Simulation summary

When BaS2O7 (barium disulfate) (Cc, #9) is calculated with HSE06, the computed VBM–CBM gap is 7.34 eV.

When CsTlSn2Te6 (P1, #1) is calculated with HSE06, the computed VBM–CBM gap is 1.57 eV.

When CsGaTe2 (C2/c, #15) is calculated with HSE06, the computed VBM–CBM gap is 2.28 eV.

We ran r²SCAN+rVV10 on MnPtTe2S (P-3m1, #164) and found that its computed VBM–CBM gap is 0.00 eV.

When GaAl3N4 (P63mc, #186) is calculated with HSE06, the computed VBM–CBM gap is 4.94 eV. Experiment gives Al0.75Ga0.25N (alloy, wurtzite, P63mc) a band gap of 5.25 eV (film, 300 K, deep-UV photoluminescence).

We ran r2SCAN on OsBrF5 (P4/n) and found that its computed VBM–CBM gap is 0.00 eV.

We ran HSE06 on coloradoite (mercury(II) telluride) and found that its computed VBM–CBM gap is 0.00 eV. In the lab, it shows a band gap of 0.0 eV (300 K).

When caesium silver bismuth bromide double perovskite is calculated with HSEsol, the computed VBM–CBM gap is 1.98 eV. Measurements on it find a band gap of 1.95 eV (double perovskite).

We ran HSE06 on PdGa2S4 (I4/m, #87) and found that its computed VBM–CBM gap is 2.87 eV.

When NaMn2F5 (P-42m) is calculated with r2SCAN, the computed VBM–CBM gap is 2.97 eV.

We ran HSE06 on Cs5Pb2F9 (R32, #155) and found that its computed VBM–CBM gap is 4.91 eV.

When Rb4HgCl6 (Im-3m, #229) is calculated with HSE06, the computed VBM–CBM gap is 3.74 eV.

We ran HSE06 on Na2CS3 (disodium trithiocarbonate) (C2/c, #15) and found that its computed VBM–CBM gap is 2.53 eV.

When HgCdTe2 (R32, #155) is calculated with HSE06, the computed VBM–CBM gap is 0.65 eV.

We ran r²SCAN+rVV10 on Mn4Br7Cl3 (Cm, #8) and found that its computed VBM–CBM gap is 0.00 eV.

We ran HSE06 on AlSn2PO6 (P-31c) and found that its computed VBM–CBM gap is 2.07 eV.

When K2CuAs (Cmcm, #63) is calculated with HSE06, the computed VBM–CBM gap is 1.88 eV.

We ran HSE06 on Tm2MgO4 (Fd-3m) (remark: 4f levels left out) and found that its computed VBM–CBM gap is 5.77 eV.

We ran HSE06 on AgCuI2 (P-42m) and found that its computed VBM–CBM gap is 2.59 eV.

We ran HSE06 on NbBrF8 (C2) and found that its computed VBM–CBM gap is 5.28 eV.

We ran PBE on Hf2TaFe3Sb3 (Imm2, #44) and found that its computed VBM–CBM gap is 0.00 eV.

We ran r2SCAN on CsBiOF2 (Pnma) and found that its computed VBM–CBM gap is 3.88 eV.

When Mg3CdS4 (Cmmm) is calculated with HSE06, the computed VBM–CBM gap is 2.67 eV.

We ran PBE on Na2ZnH4 (I-42d, #122) and found that its computed VBM–CBM gap is 3.32 eV.

We ran HSE06 on FrCsSe2 (I-4m2) and found that its computed VBM–CBM gap is 1.95 eV.

We ran HSE06 on PbB4O7 (lead tetraborate) (Pmn21, #31) and found that its computed VBM–CBM gap is 5.61 eV.

When RbHgBi (P63/mmc, #194) is calculated with HSE06, the computed VBM–CBM gap is 0.00 eV.

When H2O (P42nm) (no spin) is calculated with r²SCAN+rVV10, the computed VBM–CBM gap is 6.28 eV. Measurements on H2O (ice, P63/mmc) find an optical gap of 7.4 eV (ultraviolet absorption edge).

When Tl2Al4Te9 (P4/m, #83) is calculated with HSE06, the computed VBM–CBM gap is 1.46 eV.

We ran HSE06 on hexagonal GaTe (P63/mmc) and found that its computed VBM–CBM gap is 0.90 eV. When GaTe (P63/mmc) is measured, the smallest direct gap is 1.45 eV (film, optical transmission).

When KLiSe (P4/nmm, #129) is calculated with r²SCAN+rVV10, the computed VBM–CBM gap is 3.22 eV.

When Cs2InAsI6 (Fm-3m, #225) is calculated with r²SCAN+rVV10, the computed VBM–CBM gap is 0.00 eV.